Calculated properties

The (100) facet of orthorhombic Au₃InSb₂ (Cmcm) was studied in RPBE (remark: relaxed again to a volume 8% larger than its try's), where its RPBE ΔE_ads(*H) equals 0.44 eV, its RPBE ΔE_ads(*S) equals 0.11 eV and its RPBE adsorption energy difference E_ads(H) − E_ads(S) equals 0.33 eV.
Within r2SCAN+rVV10, the (0001) surface of PbSc2I2 (R-3m) is found to have a work function φ of 4.0 eV.
Within an optimally tuned hybrid (PBE-based), 1T-HfSe₂ is found to have an optimally tuned short-range exact-exchange fraction of 30.7 % and a Wannier function spread (tuning orbital) of 2.60 Å².
Within r2SCAN meta-GGA, the (010) facet of CrB-type YGe is found to have a work function φ of 2.5 eV.
The (001) facet of monoclinic MgGeBr₄ (P2/m) was studied in r2SCAN+rVV10, where its surface energy γ equals 0.1 J/m^2.
Within r2SCAN meta-GGA, orthorhombic CeRu₂OsB₂ (Cmmm) is found to have a cell volume per atom of 13 A^3/atom.
Within r2SCAN meta-GGA, cubic GdSn₃ (Pm3̄m) is found to have a K0 of 62 GPa.
A Cu-on-Y substitution (CuY) in Gd2S3-type Y₂O₃ was studied in r2SCAN, against HSE06's band edges, where its depth of the deepest Cu level equals 1.44 eV and its acceptor transition level relative to the valence band maximum equals 1.43 eV.
Within HSE06+D3, chalcopyrite AgAlS₂ (I4̄2d) is found to have a formation energy from the elements of -0.9 eV/atom.
Within r2SCAN+rVV10, monoclinic Al₂Te₃ (Cc) is found to have a K0 of 31 GPa.
Ru2B3 (P63/mmc) (temperature: 1600) was studied in PET-MAD, where its CTE anisotropy Δα (max − min over a, b and c) between 300 K and 1600 K, from MD using a universal MLIP equals 4.7 10⁻⁶/K.
scheelite-type LuVO₄ was studied in r2SCAN meta-GGA, where its net spin moment equals 0.0 μ_B/atom.
Within PBE0, AgZn7Hf8F48 (P-1) is found to have a theoretical bandgap energy of 3.7 eV.
Within r2SCAN0, ScHf7O16 (Fm-3m) is found to have a net spin moment of 0.0 μ_B/atom.
Within r2SCAN meta-GGA, interstitial H (Hᵢ) in WC-type NbN is found to have a binding energy of a single interstitial H atom of -0.75 eV, a relaxation volume Ω_rel of an interstitial hydrogen atom of 2.5 Å3 and a difference in total cell magnetic moment (with minus without one interstitial H atom) of 0.00 μB.
Within GGA-PBEsol, monoclinic Ba₂Ag₃In (Cm) is found to have a shear modulus G of 14 GPa and a Young's modulus of 38 GPa.
rhombohedral CsMo₆Te₇ (R3̄) was studied in r2SCAN+rVV10, where its K0 equals 35 GPa.
Experiment gives TmAu (Pm-3m) a volume of 21.73 Å³/atom (diffraction). CsCl-type TmAu was studied in r2SCAN meta-GGA, where its cell volume per atom equals 22 A^3/atom.
Within r2SCAN meta-GGA, hexagonal Ti₃Ni₂Zn₃ (P6̄2m) is found to have a cell volume per atom of 14 A^3/atom.
The (111) facet of orthorhombic TiMoB₂ (Amm2) (slab: large) was studied in r2SCAN meta-GGA, where its r2SCAN-calculated carbon adsorption energy ΔE_C equals 0.62 eV, its r2SCAN-calculated oxygen adsorption energy ΔE_O equals -1.84 eV and its E_ads(C) − E_ads(O) (r2SCAN) equals 2.457 eV.
Within RPBE, the (001) facet of tetragonal HfTi₄N₄ (I4/m) (remark: on (001), next to Hf and Ti) is found to have a DFT-RPBE N₂ dissociation barrier relative to the adsorbed molecule of 0.64 eV and an E_ads(dissociated N₂, adjacent fragments, RPBE) of -0.79 eV.
Measurements on MgO (Fm-3m) find a formation enthalpy of -601.7 kJ/mol (NaCl type, 298 K). Within r2SCAN+rVV10, rock-salt MgO is found to have a formation energy from the elements of -3.1 eV/atom.
Within the study of doping limits (r2SCAN, against HSE06's band edges), monoclinic Zn₂Si₂As₃P (C2) is found to have a depth of the n-type pinning level below the bottom of the conduction band of 0.32 eV, a p-type doping limit relative to the valence band maximum of -0.28 eV and a lesser of the p-type doping limit above EV and the n-type doping limit below EC of -0.28 eV.
Ca2Mg12Pt7 (P-6) was studied in r2SCAN meta-GGA, where its shear modulus G equals 27 GPa and its Young's modulus equals 73 GPa.